[DFT (PBE)] Li2AuCl3 in P-3m1: computed band gap = 1.44 eV
[DFT (LDA)] TaVC2 in P-6m2, ε = +2% along [0001], all other strain components zero: computed band gap = 0.00 eV
[DFT (r2SCAN)] TiSiO4 in Pmn2_1: computed band gap = 2.01 eV
[DFT (LDA)] YAg2ScH8 in I-4: computed band gap = 0.75 eV
[PBE+D3(BJ)] rhombohedral SbI3: computed band gap = 1.99 eV; vs measured: band gap 2.1 eV (single crystal, 295 K, optical absorption)
[WC] LiScS2 in R-3m, -1% equibiaxial strain in (0001): computed band gap = 1.23 eV
[DFT (PBE)] TaNbNi6 in Pmm2: computed band gap = 0.00 eV
[DFT (PBE)] GeSe in P63mc, at 2 GPa: computed band gap = 0.65 eV; vs measured: GeSe (orthorhombic, Pnma) at ambient pressure: band gap 1.16 eV
[DFT (PBEsol)] PbSn4Te5 in I4/mmm, +3% equibiaxial strain in (100): computed band gap = 0.00 eV
[DFT (r2SCAN)] TiTaSi4 in Pm: computed band gap = 0.00 eV
[GW (G0W0 from PBE)] ScGe2SbTe5 in P3m1: computed band gap = 0.56 eV
[DFT (r2SCAN)] MgS in P3m1, under biaxial strain of +2% in the (0001) plane, other dimensions fixed: computed band gap = 3.85 eV
[DFT (PBEsol)] hexagonal Mg2Ni, under biaxial strain of +2.4% in the (10-10) plane, other dimensions fixed: computed band gap = 0.00 eV
[DFT (PBEsol)] HfTiNbN3 in P3m1, -2.4% biaxial strain in the (0001) plane, other dimensions held: computed band gap = 0.00 eV
[DFT (PBE)] CrNbS4, sheet (remark: not the ground state): computed band gap = 0.00 eV
[DFT (r2SCAN)] InGa5P6 in Cm: computed band gap = 1.81 eV